Calculations on the (010) surface of PtAu4Ag in Cmc21 (22.1 Å film) with optPBE-vdW (remark: doubtful: it includes the strain energy of another functional's geometry) yield a surface energy of 1.08 J/m2.
Calculations on the (10-10) surface of AuBi in P63/mmc (15.9 Å film) with DFT-r2SCAN yield a nearest-neighbor distance averaged over all atoms of 2.857 angstrom, a slab thickness between the outermost nuclei of 14.34 angstrom and a separation of the closest pair of atoms of 2.784 angstrom.
With DFT-r2SCAN, we obtain for a neutral B interstitial (B$_{\mathrm{i}}$) in GaIr$_6$Ru in P4/mmm (32-atom cell) a largest atomic shift in the host crystal of 0.133 angstrom.
Calculations on the (1 0 1) O$_4$SiZn$_2$ surface in I$\bar{4}$2m (12.1 Å film) with DFT-r2SCAN yield a conduction band minimum below the vacuum level of 4.00 eV.
Calculations on MgPt$_2$Ti$_2$ in P4/mbm with OFR2 (remark: doubtful: it includes the strain energy of another functional's geometry) yield a ΔE$_f$ of -0.79 eV per atom.
With rVV10, we obtain for Bi$_2$I$_2$STe in Pm a Hill shear modulus of 9.38 GPa, a Young's modulus (Voigt–Reuss–Hill average) of 24.39 GPa and a ν$_{VRH}$ of 0.300.
With DFT-HSE06, we obtain for the (1 0 1) cristobalite-type GeO$_2$ surface in P4$_1$2$_1$2 (12.3 Å film) a theoretical minimum vertical band gap of 5.116 eV. Measurements on bulk GeO2 (rutile, P42/mnm) find a band gap of 4.68 eV (10 K, optical absorption).
Calculations on CaInPt$_2$ in P6$_3$/mmc with DFT-PBEsol yield an average DOS within approximately ±0.2 eV of the Fermi level of 0.406 states/eV per atom, a Hill shear modulus of 39.15 GPa, a Young's modulus (Voigt–Reuss–Hill average) of 104.8 GPa, a stiffness matrix element C11 of 175.2 GPa, a stiffness matrix element C12 of 106.7 GPa and a stiffness matrix element C13 of 68.96 GPa.
With DFT-HSE06, we obtain for the (1 0 0) Mo$_2$NbW surface in Immm (6.3 Å film) a theoretical energy gap of 0.00 eV.
Calculations on a Pd dopant on a Pt site (PdPt) (site 2 of 4) in Hf$_2$Pt$_9$Zn in P4/mmm (1 in 18) with DFT-HSE06 yield an energy of substitution of 0.23 eV.
Calculations on B substituting for Al in B2 CoAl in Pm-3m (12.5% B) with DFT-PBEsol (remark: doubtful: the k-mesh, or the interpolation on it, may be too coarse) yield an average DOS within approximately ±0.4 eV of the Fermi level of 0.496 states/eV per atom.
Calculations on BPdPt$_2$ in Cmcm with r2SCAN+rVV10 yield an average DOS within approximately ±0.2 eV of the Fermi level of 0.447 states/eV per atom.